Computed values

Formula, Space group, System, measured, Theory, Result
zircon-type LuPO₄, -, at 12 gigapascals, "LuPO4 (I41/amd) at ambient pressure: shear modulus 73.3 GPa (Hill average of elastic constants measured by Brillouin scattering), Young's modulus 192.1 GPa (Hill average of elastic constants measured by Brillouin scattering), C11 320 GPa (Brillouin scattering), C12 36 GPa (Brillouin scattering), C13 115 GPa (Brillouin scattering)", DFT (PBEsol), Hill-averaged shear modulus G_H 76.46 GPa; Young's modulus E in the Hill approximation 205.4 GPa; elastic tensor component C11 412.4 GPa; elastic tensor component C12 68.24 GPa; elastic tensor component C13 142.5 GPa
AlBP₂, P4̄m2, -, -, DFT (PBEsol), Hill-averaged shear modulus G_H 74.87 GPa; Young's modulus E in the Hill approximation 184.7 GPa; elastic tensor component C11 224.4 GPa; elastic tensor component C12 32.03 GPa; elastic tensor component C13 74.20 GPa
Rb3TaO8, I-42m, -, -, DFT (PBEsol), Hill-averaged shear modulus G_H 14.65 GPa; Young's modulus E in the Hill approximation 38.17 GPa; elastic tensor component C11 76.12 GPa; elastic tensor component C12 24.21 GPa; elastic tensor component C13 15.29 GPa
MgGeN₂, R3̄m, -, -, PET-OMAD-S (machine-learned potential), Hill-averaged shear modulus G_H 152.6 GPa; Young's modulus E in the Hill approximation 362.2 GPa; elastic tensor component C11 459.5 GPa; elastic tensor component C12 116.9 GPa; elastic tensor component C13 35.58 GPa; elastic tensor component C33 446.8 GPa
ordered AlP₀.₅As₀.₅, P4̄m2, -, -, PET-OMAD-S (machine-learned potential), Hill-averaged shear modulus G_H 38.52 GPa; Young's modulus E in the Hill approximation 98.88 GPa; elastic tensor component C11 137.0 GPa; elastic tensor component C12 33.91 GPa; elastic tensor component C13 58.68 GPa; elastic tensor component C33 108.2 GPa
BeZnS₂, P3m1, -, -, PET-MAD-S 1.6 (machine-learned potential), Hill-averaged shear modulus G_H 45.33 GPa; Young's modulus E in the Hill approximation 115.1 GPa; elastic tensor component C11 142.6 GPa; elastic tensor component C12 57.00 GPa; elastic tensor component C13 40.95 GPa; elastic tensor component C33 190.6 GPa
cubic Laves phase LaNi₂, -, -, -, PET-OMAD-S (machine-learned potential), Hill-averaged shear modulus G_H 28.06 GPa; Young's modulus E in the Hill approximation 77.62 GPa; elastic tensor component C11 137.4 GPa; elastic tensor component C12 97.17 GPa; elastic tensor component C44 35.05 GPa; Poisson's ratio ν_H in the Hill approximation 0.383
ordered Sr₀.₅Ca₀.₅F₂, P4/mmm, -, -, DFT (PBEsol), Hill-averaged shear modulus G_H 36.99 GPa; Young's modulus E in the Hill approximation 96.12 GPa; highest zone-center phonon frequency of the computed cell 378.8 cm^-1; CaF₂–SrF₂ mixing energy (Fm3̄m endmembers as reference) 14.72 meV atom⁻¹; Poisson's ratio ν_H in the Hill approximation 0.299; longitudinal sound velocity v_l (polycrystalline) 5.793 km s⁻¹
ordered Cd₀.₅Hg₀.₅Se₀.₅Te₀.₅, R3m, -, -, PET-OMAD-S (machine-learned potential), Hill-averaged shear modulus G_H 12.02 GPa; Young's modulus E in the Hill approximation 33.12 GPa; elastic tensor component C11 68.02 GPa; elastic tensor component C12 37.50 GPa; elastic tensor component C13 31.10 GPa; elastic tensor component C33 69.74 GPa
Ga₂AlP₂As, Cm, -, -, PET-OMat-S+D3(BJ) (machine-learned potential), Hill-averaged shear modulus G_H 45.57 GPa; Young's modulus E in the Hill approximation 114.5 GPa; Poisson's ratio ν_H in the Hill approximation 0.256; H_V (empirical estimate) 6.881 GPa; longitudinal sound velocity v_l (polycrystalline) 5.903 km s⁻¹; transverse acoustic velocity v_T in polycrystalline form 3.379 km s⁻¹
La₃ScN, Pm3̄m, -, -, MACE-MPA-0 (machine-learned potential), Hill-averaged shear modulus G_H 29.99 GPa; Young's modulus E in the Hill approximation 74.79 GPa; elastic tensor component C11 79.05 GPa; elastic tensor component C12 34.39 GPa; elastic tensor component C44 36.53 GPa; Poisson's ratio ν_H in the Hill approximation 0.247
Cd3SnSe4, P4/mmm, -, -, PET-OMAD-S (machine-learned potential), Hill-averaged shear modulus G_H 27.42 GPa; Young's modulus E in the Hill approximation 71.95 GPa; elastic tensor component C11 96.62 GPa; elastic tensor component C12 56.75 GPa; elastic tensor component C13 35.83 GPa; elastic tensor component C33 123.5 GPa